formula  space group  case  theory  remark  result  observed
MoN  P63/mmc  (11-20) surface, 4.3 Å film  LDA  -  E_vac − E_F 4.6 eV  MoN (phase not stated): work function = 5.33 eV (capacitor top electrode material)
SnHfSe4  P-3m1  Cl replacing Se (Cl(Se)) (next to 3 Hf), 1 in 16  WC  doubtful  total magnetic moment per cell 0.333 μ_B; maximum spin magnetic moment on a single atom 0.070 μ_B  -
AuZr2  I4/mmm  -  PBEsol  -  unit-cell edge length a 3.265 Å; unit-cell edge length c 11.54 Å; crystal density 10.24 g/cc; average nearest-neighbor distance ⟨d_NN⟩ 2.954 Å; separation of the closest pair of atoms 2.954 Å  a = 3.272, c = 11.5 Å (diffraction)
InSc2N3(100) surface  C2/m  4.7 Å film  PBE  doubtful: it includes the strain energy of another functional's geometry  surface energy per unit area 2.2 J m-2  -
Al5GaN6  Cm  C replacing N (C(N)) (site 1 of 6), 8.33% C  PBEsol  -  total magnetic moment per cell 1 μ_B; maximum spin magnetic moment on a single atom 0.182 μ_B  -
ordered GaP0.8As0.2(010) surface  Cm  5.9 Å film  PBE0@PBE  -  E_vac − E_CBM 4.3 eV  -
Mg6S3Te2Se  P31m  (10-10) surface, 6.4 Å film  PBE  -  IP 5.9 eV  -
CoWB  Pnma  -  PBEsol  -  average volume per atom 10 Å3/atom  volume = 10.20 Å³/atom (diffraction)
ZrMoN2  P-6  -  vdW-DF-C09  doubtful  average DOS within approximately ±0.4 eV of the Fermi level 0.287 states/eV per atom  -
B20 manganese monosilicide  -  -  PBEsol  -  average DOS within approximately ±0.2 eV of the Fermi level 0.683 states/eV per atom; spin polarisation near the Fermi level -36.50 %; maximum spin magnetic moment on a single atom 0.933 μ_B  ordered moment = 0.4 μB (cubic B20, for Mn, helimagnetic ordered state)
GaAlAsSb  P3m1  -  WC  -  calculated E_g 0.0 eV  -
B2 TiZn  Pm-3m  -  PET-MAD-S 1.6 (machine-learned potential)  -  ΔH_f -0.2 eV atom⁻¹  -